DFT results

Within rev-vdW-DF2, γ-copper monobromide (remark: without LO-TO splitting) is found to have a highest Γ-point phonon frequency of 130 cm-1. When CuBr (F-43m) is measured, the highest zone-centre phonon is 135 cm⁻¹ (77 K, inelastic neutron scattering).
Within PBE+D3, α-caesium antimony chloride (P321) is found to have a volume of 33 Å3/atom. Experiment gives it a volume of 33.68 Å³/atom (diffraction).